Task: estimate the HSE06 hybrid DFT result for MnFe2Ni (P4/mmm) (P = 2.5 GPa).
Answer: volume 12.8 Å³/atom

Task: estimate the PET-OMAD-S (machine-learned potential) result for CdIn5 (P4/mmm).
Answer: formation energy 0.01 eV/atom

Task: estimate the r2SCAN meta-GGA result for hafnium lead carbide MAX phase (under biaxial strain of +0.75% in the (0001) plane).
Answer: lattice constant a 3.396 Å, lattice constant c 14.53 Å, density 13.19 g/cm³, mean distance to the nearest neighbour 2.502 Å, shortest distance from C to its first shell of neighbours 2.291 Å and longest distance from C to its first shell of neighbours 2.291 Å
As measured, unstrained Hf2PbC (P63/mmc) has a = 3.358 Å (powder).

Task: estimate the HSE06 hybrid DFT result for Ta4Au (I4/m).
Answer: computed band gap 0.00 eV

Q: What does HSE06 hybrid DFT give for tricalcium diantimonide (P-3m1)?
A: The computed band gap is 0.86 eV.

Task: estimate the r2SCAN+SOC result for HfPdNiAl (P6_3mc).
Answer: volume 15.5 Å³/atom

Q: What does DFT (PBEsol) give for Rb3Sc3TeSe5 (Cm) (remark: doubtful)?
A: The electron effective mass is 0.62 m_e.

Task: estimate the r2SCAN meta-GGA result for Li2YScSeS3 (Pm).
Answer: lattice constant a 6.610 Å, lattice constant b 3.838 Å, lattice constant c 6.677 Å, density 3.375 g/cm³, mean distance to the nearest neighbour 2.644 Å and β of the conventional cell 110.3 °

Q: What does rVV10 give for 1T-tantalum(IV) telluride (P-3m1)?
A: The computed band gap is 0.00 eV.
As measured, TaTe2 (C2/m) has a band gap of 0 eV (metallic, no gap).

Q: What does DFT (PBEsol) give for LiBiTe2 (R-3m)?
A: The hole mass (harmonic mean over directions) is 0.920 m_e, the shear modulus (Hill average) is 20.60 GPa, the Young's modulus (Hill average) is 51.45 GPa, the elastic constant C11 is 66.59 GPa and the elastic constant C12 is 19.75 GPa.

Q: What does MACE-MPA-0 (machine-learned potential) give for Pd3Al2GaO6 (C2/m)?
A: The shear modulus (Hill average) is 35.06 GPa, the Young's modulus (Hill average) is 94.55 GPa, the highest zone-centre vibration of the computed cell is 539.5 cm⁻¹, the energy of mixing from PdGaO2 and PdAlO2 in the R-3m structure is 15.68 meV/atom, the Poisson's ratio (Hill average) is 0.348 and the longitudinal speed of sound in a polycrystal is 4.754 km/s.

Q: What does HSE06+D3(BJ) give for SnPt3S8 (P-3m1)?
A: The electron effective mass is 0.61 m_e.

Q: What does optB88-vdW give for CaZrO3 (Cmcm)?
A: The volume is 12.8 Å³/atom.
When CaZrO3 (Pm-3m) is measured, the volume is 12.99 Å³/atom (diffraction).

Q: What does DFT (PBEsol) give for ordered SrZn2Al0.5Ga0.5Ge (Amm2)?
A: The volume is 19.7 Å³/atom.

Q: What does DFT (PBEsol) give for Cs5H4F (C2/m) (remark: doubtful)?
A: The hole mass (harmonic mean over directions) is 1.272 m_e.

Q: What does HSE06 hybrid DFT give for dicobalt silicide (Fm-3m) (+2% biaxial strain in (001), no Poisson relaxation)?
A: The density of states within about 0.2 eV of the Fermi level is 0.531 states/eV per atom, the spin polarisation near the Fermi level is -69.47 %, the largest spin moment on one atom is 0.797 μB, the energy relative to the unstrained cell is 11.94 meV/atom and the mean in-plane stress, positive in tension is 7.508 GPa.